Simulation summary

Formula	Space group	System	Theory	Mean atomic volume [Å³/atom]	lab value
tetragonal SrCa2LiN	#123	-	PET-OMAD-S (machine-learned potential)	25.7	-
tetragonal HfNi2Si2	#139	+1% uniaxial deformation along [001]	LDA	13.0	-
tetragonal Mg4Co	#87	-	WC	18.2	-
cubic Ba2TiSnSe6	#225	-	PBEsol	27.2	-
orthorhombic BaCu3O4	#65	+3% uniaxial deformation along [001]	r2SCAN	15.3	unstrained BaCu3O4 (Cmmm): volume 14.80 Å³/atom (diffraction)
CsCl-type PdAl	-	-	PBEsol	14.1	-
monoclinic InGaPSb	#11	-	HSE06	23.1	-
monoclinic Ti2Pd3	#12	-	MACE-MPA-0 (machine-learned potential)	15.6	Ti2Pd3 (Cmcm): volume 15.33 Å³/atom (diffraction)
monoclinic CaPb2WO6	#12	-	r2SCAN+rVV10	14.0	-
monoclinic BaSrPtBr	#11	-	HSEsol	31.6	-
BaSrRu4P4	Cmmm	-	r2SCAN	19.3	-
rhombohedral MgScSe2	#166	-	PBEsol	20.0	-
rock-salt RaSe	#225	-	GAM	42.3	-
tetragonal NbPd2Al	#123	8 GPa	HISS	14.4	-
SrCAs2	R-3m	-	r2SCAN	34.1	-
hexagonal NbTe	#194	-	PET-MAD-S 1.6 (machine-learned potential)	21.6	-
orthorhombic LaAu2Si2	#69	-	MS0	19.1	LaAu2Si2 (I4/mmm): volume 19.15 Å³/atom (diffraction)
cubic Co2RuSn	#225	-	PET-OMat-S (machine-learned potential)	14.0	-
hexagonal Mn2N	#194	-	vdW-DF	9.1	-
V2GaC	P63/mmc	+1.2% uniaxial strain along [11-20]	LDA	11.4	-
Zn2Hg2SeTe3	P3m1	-0.8% biaxial strain in the (10-10) plane	PET-MAD-S 1.6 (machine-learned potential)	30.3	-
2H-MoTe2	#194	+1% uniaxial deformation along [11-20]	r2SCAN+rVV10	25.9	unstrained MoTe2 (P63/mmc): volume 24.96 Å³/atom (diffraction)
Ag2CdGeSe2Te2	C2	-	r2SCAN	29.2	-
In4AlBi2Sb3	P1	-	r2SCAN	35.2	-